GaMnBa2O5 (space group No. 46); PBE+U; formation energy -2.60 eV per atom
W3VGe2Si6 (space group No. 8); PBEsol; formation energy -0.36 eV per atom
PbSnCs2I6 (space group No. 123); PET-MAD-S 1.6 (machine-learned potential); formation energy -1.26 eV per atom
Sn2HfBa3O9 (space group No. 123); r2SCAN; formation energy -2.92 eV per atom
NbTiPb2O6 (space group No. 123); PBE; formation energy -2.16 eV per atom
ordered Sn0.4Ge0.6Te (space group No. 12); PBE; formation energy -0.15 eV per atom
Fe4ScGd (space group No. 216); MACE-MPA-0 (machine-learned potential) (remark: not the ground state); formation energy -0.12 eV per atom
Na2NBr (space group P-6m2); r2SCAN; formation energy -0.90 eV per atom
PbInSi (space group No. 194); r2SCAN; formation energy 0.44 eV per atom
GaBSb2 (space group No. 187); LDA; formation energy 0.80 eV per atom
GeBiSbSe4 (space group I-4m2); vdW-DF-cx; formation energy -0.21 eV per atom
V3TaO8 (space group No. 47); PBE; formation energy -2.46 eV per atom
CoFe4 (space group No. 139); PBEsol; formation energy -0.01 eV per atom
HfZr2CN2 (space group No. 139); PBE; formation energy -1.54 eV per atom
SnZrSi2O8 (space group I-4m2); PBEsol; formation energy -2.73 eV per atom
Al2GaN3 (space group No. 156); MACE-MPA-0 (machine-learned potential); formation energy -1.15 eV per atom
Ca3SiSe (space group No. 156); WC; formation energy -0.91 eV per atom
rhombohedral FeBiO3; PBE+U; formation energy -1.68 eV per atom
GaBiO3 (space group No. 12); LDA (remark: doubtful: it includes the strain energy of another functional's geometry); formation energy -1.65 eV per atom
HfPbO3 (space group No. 87); MS2 (remark: doubtful: it includes the strain energy of another functional's geometry); formation energy -2.62 eV per atom
Pt2VSe6, 2D form; vdW-DF-cx; formation energy -0.28 eV per atom
Mo2N (space group R-3m); LAK (remark: doubtful: it includes the strain energy of another functional's geometry); formation energy -0.25 eV per atom; vs observed: Mo2N (I41/amd): formation enthalpy = -81.89 kJ/mol, or -0.2829 eV/atom (powder, 298 K, combustion calorimetry)
GaIn2Sb3 (space group No. 8); r2SCAN+D3(BJ) (remark: doubtful: it includes the strain energy of another functional's geometry); formation energy -0.17 eV per atom
HfSSe (space group No. 164), 38% unlike-species pairs, P-3m1 ordering; PBE+D3(BJ); formation energy -1.52 eV per atom